First-principles data

Task: estimate the r2SCAN meta-GGA result for cubic perovskite BaNbO3 (+1% biaxial strain in the (111) plane).
Answer: calculated band gap 0.00 eV

Q: What does r2SCAN meta-GGA give for anatase (TiO2) (+1.5% shear strain between [001] and [110])?
A: The calculated band gap is 2.53 eV.
In the lab, unstrained TiO2 (anatase, I41/amd) shows a band gap of 3.26 eV.

Task: estimate the DFT (PBEsol) result for monoclinic ordered In0.5Ga0.5As0.75Sb0.25 (space group Cm, No. 8).
Answer: calculated band gap 0.00 eV

Task: estimate the DFT (PBEsol) result for tetragonal AuBGeS4 (space group I-4, No. 82).
Answer: calculated band gap 1.22 eV

Task: estimate the PBEsol+DMFT result for tetragonal ZrTi2Si2 (space group P4/mbm, No. 127).
Answer: calculated band gap 0.00 eV

Task: estimate the r2SCAN meta-GGA result for MnCu4Hg5 (space group P4/mmm) (-1.2% biaxial strain in the (001) plane).
Answer: calculated band gap 0.00 eV

Task: estimate the DD-r2SCANH result for rhombohedral CsZnCdBO3Cl2 (space group R3, No. 146).
Answer: calculated band gap 7.08 eV

Task: estimate the DFT (PBEsol) result for hexagonal ZrGe (space group P63/mmc, No. 194) (started as NiAs type).
Answer: calculated band gap 0.00 eV
As measured, ZrGe (Pnma) has a band gap of 0 eV (metallic, no gap).

Q: What does HSEsol+SOC give for orthorhombic CsInHgSe2 (space group Cmme, No. 67) (remark: doubtful: the gap is so narrow that the bands may be crossed or inverted)?
A: The calculated band gap is 0.08 eV.

Q: What does HLE17 give for CuTa2O6 (space group P-421m) (remark: doubtful: the gap is so narrow that the bands may be crossed or inverted)?
A: The calculated band gap is 0.10 eV.
Measurements on CuTa2O6 (phase not stated) find a band gap of 2.4 eV (approximate).

Q: What does optB88-vdW give for trigonal Fe6CN2 (space group P-31m, No. 162) (at 20 GPa)?
A: The calculated band gap is 0.00 eV.

Task: estimate the optPBE-vdW result for Ge2Te5 (space group C2/m) (remark: doubtful: the gap is so narrow that the bands may be crossed or inverted).
Answer: calculated band gap 0.11 eV

Q: What does HSE06 hybrid DFT give for a 2D form of ordered GeSe0.5Te0.5 (+1.5% uniaxial strain along a shortest lattice vector)?
A: The calculated band gap is 0.91 eV.

Q: What does HSE06 hybrid DFT give for orthorhombic Sc2SnS4 (space group Cmcm, No. 63)?
A: The calculated band gap is 1.24 eV.

Task: estimate the OFR2 result for monoclinic Ti6C5S (space group C2/m, No. 12) (at 9 GPa).
Answer: calculated band gap 0.00 eV

Q: What does MS-PBEl give for HfN (space group P63/mmc) (-2.25% uniaxial strain along [0001])?
A: The calculated band gap is 0.00 eV.
Experiment gives unstrained HfN (Fm-3m) a band gap of 0 eV (a metal, no gap).

Task: estimate the LDA+U result for trigonal TiW2O8 (space group P-3m1, No. 164).
Answer: calculated band gap 2.63 eV

Q: What does DSH give for MgAl2O4 spinel (space group Fd-3m, No. 227) (-1.5% uniaxial strain along [111])?
A: The calculated band gap is 9.04 eV.

Task: estimate the vdW-DF result for monoclinic ReSnTeS2Se (space group Cm, No. 8) (-3% biaxial strain in the (010) plane).
Answer: calculated band gap 0.00 eV

Task: estimate the r2SCAN+rVV10 result for tetragonal WAl8 (space group I4/mmm, No. 139).
Answer: calculated band gap 0.00 eV

Q: What does GW (G0W0 from HSE06) give for trigonal RuAgF6 (space group P-31c, No. 163) (at 20 GPa)?
A: The calculated band gap is 2.28 eV.

Task: estimate the optB86b-vdW result for hexagonal Zr4C2AsSe (space group P-6m2, No. 187) (on the lattice of Ti4C2AsSe).
Answer: calculated band gap 0.00 eV

Q: What does DFT (PBEsol) give for Ag7Si2 (space group P-3m1)?
A: The calculated band gap is 0.00 eV.

Q: What does HSE06 hybrid DFT give for YPd2Zn3 (space group P6/mmm)?
A: The calculated band gap is 0.00 eV.

Q: What does HSE06 hybrid DFT give for orthorhombic Mo2VReS8 (space group Imm2, No. 44)?
A: The calculated band gap is 1.10 eV.

Task: estimate the GW (G0W0 from r2SCAN) result for monoclinic PbCd2ZnSe4 (space group Pm, No. 6).
Answer: calculated band gap 1.40 eV

Task: estimate the DD-r2SCANH result for 2H delafossite AgAlO2 (+1.2% biaxial strain in the (11-20) plane).
Answer: calculated band gap 3.11 eV
Experimentally, unstrained AgAlO2 (Pna21) has a band gap of 2.8 eV (powder).

Task: estimate the LAK result for CoNi5 (space group P2/m).
Answer: calculated band gap 0.00 eV

Q: What does AM05 give for L12 Pt3Sn (space group Pm-3m, No. 221) (-1% uniaxial strain along [111])?
A: The calculated band gap is 0.00 eV.

Q: What does evGW0@PBEsol give for tetragonal Rb3AlF6 (space group I4/mmm, No. 139) (on the lattice of Cs3AlF6)?
A: The calculated band gap is 9.25 eV.

Q: What does HSE12s give for trigonal Ba3SrZn3Cl14 (space group P31m, No. 157)?
A: The calculated band gap is 5.68 eV.

Q: What does SOGGA give for CN2OS2 (space group P212121)?
A: The calculated band gap is 2.19 eV.